Simulation summary

We ran PBEsol on a Te-on-S substitution in TiS (space group #187) (site fraction 1/27) and found that its density of electronic states g(E) within roughly 0.4 eV on either side of the Fermi level is 0.331 states/eV per atom.
We ran HSE06 on TaNiGe (100) (space group #62) (12.4 Å thick film) and found that its E_vac − E_F is 4.88 eV.
Measurements on MgMoO4 (C2/m) find a band gap of 4.97 eV (single crystal, optical absorption edge). We ran DD-r2SCANH on β-MgMoO₄ and found that its calculated maximum bandgap in the neighbourhood of the Fermi energy is 6.797 eV and its calculated E_gap (HOMO-LUMO) is 6.797 eV.
When a neutral missing Zn atom (site 4 of 4) in Ta₃MoZn₈ (space group #156) (36-atom host supercell) is calculated with HSE06, the density of electronic states g(E) within roughly 0.4 eV on either side of the Fermi level is 0.331 states/eV per atom.
When a F-on-O substitution in Na₂LaO₆I (space group #148) (site fraction 1/18) is calculated with r2SCAN, the substitution energy is -1.04 eV.
We ran BEEF-vdW on Zr₂RhNi₆ (001) (space group #12) (18.0 Å thick film) (remark: doubtful: it includes the strain energy of another functional's geometry) and found that its surface energy is 2.16 J/m2.
We ran r2SCAN on a Ni-on-Pt substitution (11-fold site) in LaPt₆Ge₃Si (space group #187) (site fraction 1/18) and found that its density of electronic states g(E) within roughly 0.4 eV on either side of the Fermi level is 0.386 states/eV per atom.
We ran PBEsol on an As-on-Se substitution (site 2 of 2) in In₄S₃Se₃ (space group #5) (site fraction 1/9) and found that its substitution energy is 1.75 eV.